Q: What does DFT-r2SCAN give for MnPd6Bi (R-3m) (remark: the magnetic order is undecided)?
A: The net moment is 0.61 μB/atom.

Q: What does r2SCAN+rVV10 give for a CsTh3N4(0001) slab (R-3m, #166)?
A: The work function is 2.26 eV.

Task: estimate the r2SCAN+rVV10 result for BaZn3O4 (P21/m, #11).
Answer: net moment 0.00 μB/atom

Task: estimate the optB86b-vdW result for TaMoTe2S2 (R-3m, #166).
Answer: net moment 0.00 μB/atom

Task: estimate the DFT-HSE06 result for α-SrTa2O6.
Answer: calculated least direct gap 4.82 eV, density 7.63 g/cm³ and energy above competing phases -28 meV/atom
Experimentally, SrTa2O6 (Pnma) has a band gap of 4.4 eV (orthorhombic).

Task: estimate the r2SCAN+U result for SrMnO3 (R-3m, #166).
Answer: net moment 0.00 μB/atom

Q: What does DFT-HSE06 give for Ru2TiGe (P63/mmc, #194)?
A: The energy of formation is -0.39 eV/atom.

Q: What does DFT-r2SCAN give for AlZr3GeSiSe3 (P-4m2)?
A: The net moment is 0.00 μB/atom.

Q: What does DFT-r2SCAN give for a Nb5Si2S4(001) slab (I4/mcm, #140)?
A: The surface energy is 0.04 J/m2.

Q: What does DFT-r2SCAN give for HoNi6Pt24Pb (P4/mmm, #123)?
A: The energy of formation is -0.19 eV/atom.

Q: What does DFT-r2SCAN give for ScZr2Co3Sb3 (Imm2, #44)?
A: The shear modulus is 70 GPa and the Young's modulus is 178 GPa.

Task: estimate the HSE06+D3 result for Cu2CdGeTe3Se (Cm, #8).
Answer: calculated band gap 0.79 eV

Task: estimate the DFT-r2SCAN result for SrRhAs (P213, #198).
Answer: shear modulus 20 GPa and Young's modulus 56 GPa

Q: What does r2SCAN+rVV10 give for ScAl3N4 (Cm, #8)?
A: The net moment is 0.00 μB/atom.

Q: What does DFT-HSE06 give for CuNb2O6 (C2/c, #15)?
A: The volume is 12.4 Å³/atom.
Experimentally, CuNb2O6 (Pbcn) has a volume of 11.26 Å³/atom (diffraction).

Q: What does DFT-r2SCAN give for MgAl2Si10O24 (Cm, #8)?
A: The volume is 20.9 Å³/atom.

Task: estimate the DFT-r2SCAN result for Co3FeN4 (P-43m) (remark: the magnetic order is undecided).
Answer: net moment 0.25 μB/atom

Task: estimate the DFT-r2SCAN result for a Hf5Sn3(10-10) slab (P63/mcm, #193).
Answer: work function 4.36 eV

Q: What does r2SCAN+rVV10 give for Th3N4 (R-3m, #166)?
A: The volume is 16.8 Å³/atom.
When it is measured, the volume is 16.94 Å³/atom (diffraction).

Q: What does RPBE against the same mixture relaxed again give for La5Ge3 (P63/mcm, #193) (compare: mixture)?
A: The energy in RPBE above the mixture of its competing phases is 24 meV per atom.

Q: What does r2SCAN+rVV10 give for LiBiS2 (Cmme, #67)?
A: The energy of formation is -0.87 eV/atom.

Task: estimate the DFT-r2SCAN result for CsSc2Zr2N5 (Cmmm, #65).
Answer: net moment 0.00 μB/atom

Task: estimate the r2SCAN+rVV10 result for CaBiO2Cl (I4mm, #107).
Answer: volume 18.2 Å³/atom

Task: estimate the DFT-r2SCAN result for Hf4Os5Si (P4/mmm, #123).
Answer: bulk modulus 247 GPa